First-principles data

Ni2Ge in P63/mmc
functional: DFT (PBEsol)
volume per atom: 11 Å³ per atom

InBSb2 in P-4m2, +2% biaxial strain in the (001) plane
functional: DFT (PBE)
volume per atom: 27 Å³ per atom

MgCu₃O₄ in P3m1
functional: MACE-MPA-0 (machine-learned potential)
volume per atom: 12 Å³ per atom

InScN₂ in Pna2₁, [100] axis strained uniaxially by -2.4%
functional: DFT (PBEsol)
volume per atom: 15 Å³ per atom

T′-La2CuO4 in I4/mmm, +1% uniaxial strain along [100]
functional: PET-OMAD-S (machine-learned potential)
volume per atom: 14 Å³ per atom
measured: unstrained La2CuO4 (Cmce): volume = 13.63 Å³/atom (diffraction)

Be5Pt in F-43m
functional: r2SCAN meta-GGA
volume per atom: 9 Å³ per atom

B2 iron monoaluminide
functional: PET-OMat-S (machine-learned potential)
volume per atom: 12 Å³ per atom
measured: volume = 12.32 Å³/atom (diffraction)

Zn₅Se₂Te₃ in C2/m
functional: r2SCAN meta-GGA
volume per atom: 22 Å³ per atom

Sn2Ge3Si3 in Cm, +1% uniaxial strain along [100]
functional: DFT (PBEsol)
volume per atom: 24 Å³ per atom

Sr₂SnZrO₆ in P4/mmm, under an applied pressure of 3 GPa
functional: rigid-ion Morse (force field)
volume per atom: 14 Å³ per atom

manganese monoxide in P4₂/mmc
functional: MACE-MPA-0 (machine-learned potential)
remark: not the ground state
volume per atom: 14 Å³ per atom
measured: MnO (Fm-3m): volume = 10.98 Å³/atom (diffraction)

BaO2 in Pnma, at 3 GPa
functional: DFT (PBE)
volume per atom: 16 Å³ per atom
measured: BaO2 (I4/mmm) at ambient pressure: volume = 16.52 Å³/atom (diffraction)

Cd2Ti2P3Cl3 in C2/m, at 3 GPa
functional: PBE+D3(BJ)
volume per atom: 19 Å³ per atom

MgHf₂O₅ in Cmcm, [010] axis strained uniaxially by -2.4%
functional: SevenNet-0 (machine-learned potential)
volume per atom: 13 Å³ per atom

face-centered cubic nickel
functional: DFT (PBE)
volume per atom: 11 Å³ per atom
measured: volume = 10.94 Å³/atom (diffraction)

Ni₆AuCu₂Sn₃ in Immm, +2% equibiaxial strain in (100)
functional: MACE-MPA-0 (machine-learned potential)
volume per atom: 14 Å³ per atom

In₂GaAlN₄ in Pm
functional: DFT (PBE)
volume per atom: 13 Å³ per atom

CoNi₇Ge₄Si₄ in Pm, +2% equibiaxial strain in (010)
functional: r2SCAN meta-GGA
volume per atom: 13 Å³ per atom

Zr2CS MAX phase in P63/mmc, -1.2% biaxial strain in the (11-20) plane
functional: r2SCAN meta-GGA
volume per atom: 15 Å³ per atom
measured: unstrained Zr2CS (P63/mmc): volume = 15.12 Å³/atom (diffraction)

Ca4CI4 in I4/mmm
functional: SevenNet-l3i5 (machine-learned potential)
volume per atom: 30 Å³ per atom

Fe2CoPd in P4/mmm
functional: DFT (PBE)
volume per atom: 13 Å³ per atom

zircon-type lutetium orthophosphate in I4₁/amd
functional: PBE+D3
volume per atom: 12 Å³ per atom
measured: volume = 11.40 Å³/atom (diffraction)

SnH in P4₂/mmc
functional: DFT (PBEsol)
volume per atom: 16 Å³ per atom

2H-gallium(III) phosphide
functional: DFT (PBE)
volume per atom: 21 Å³ per atom
measured: GaP (F-43m): volume = 20.24 Å³/atom (diffraction)

beta-tin Si in I41/amd, -2.4% uniaxial strain along [110]
functional: DFT (PBEsol)
volume per atom: 15 Å³ per atom
measured: unstrained Si (Fd-3m): volume = 20.02 Å³/atom (298 K, diffraction)

Sn₄Ge₉Si₃ in P3m1, [0001] axis strained uniaxially by -1.5%
functional: PET-OMAD-S (machine-learned potential)
volume per atom: 25 Å³ per atom

TlGaS2 in P-6m2
functional: PBE+D3(BJ)
volume per atom: 25 Å³ per atom

Sn₂Si₃C₅ in Cm, [010] axis strained uniaxially by -1.2%
functional: DFT (PBE)
volume per atom: 13 Å³ per atom

MgSnO₂ in Pmm2, 67% unlike-species pairs, Pmm2 ordering
functional: PBE+D3(BJ)
volume per atom: 16 Å³ per atom

R8 germanium, +2% equibiaxial strain in (0001)
functional: GFN1-xTB (tight binding)
volume per atom: 23 Å³ per atom
measured: unstrained Ge (Fd-3m): volume = 22.63 Å³/atom (diffraction)

Li₂CdSb in Fm3̄m
functional: DFT (PBEsol)
volume per atom: 19 Å³ per atom

YScAl2O6 in P-3m1, +2.4% biaxial strain in the (10-10) plane
functional: DFT (PBEsol)
volume per atom: 11 Å³ per atom